Calculated properties

[HSE06] Sr3Al3Si2SbO14 in #150: computed smallest direct gap = 6.051 eV
[PBEsol] La2Zn5Al3 in P-4m2: bulk modulus = 78 GPa
[PBEsol] Ga5AlB2N8 in #156, pressure: 6 GPa: mean electron effective mass = 0.33 m_e
[WC] W6Ni7 in #166: density of states within about 0.4 eV of the Fermi level = 1.079 states/eV per atom
[r2SCAN] IrRu7 in #225, [110], [001] shear strain component = +0.75%: density of states within about 0.2 eV of the Fermi level = 0.964 states/eV per atom, energy relative to the unstrained cell = 0.656 meV/atom, shear stress = 2.023 GPa
[rVV10] α-Bi2SeO5: volume = 16 Å³/atom; vs experimental value: volume 15.91 Å³/atom (293 K, diffraction)
[PBEsol] Y4Ru4Ga in #12: lowest optical phonon at the zone centre (negative if imaginary) = 69.79 cm⁻¹
[BEEF-vdW] ScBi2Sb in #36 (remark: doubtful: it includes the strain energy of another functional's geometry): formation energy = -0.3 eV/atom
[MACE-MPA-0 (machine-learned potential)] CaRuCuSi2 in #5: transverse speed of sound in a polycrystal = 3.150 km/s, elastic Debye temperature = 407.2 K
[r2SCAN] FeIr2 in #12, ↑↑ spin arrangement: largest spin moment on one atom = 3.139 μB
[EAM (force field)] CoNiCu2 in P-6m2 (remark: without LO-TO splitting): highest zone-center phonon frequency = 289 cm-1
[MS1] Al2BiSbO8 in #71: computed smallest direct gap = 0.733 eV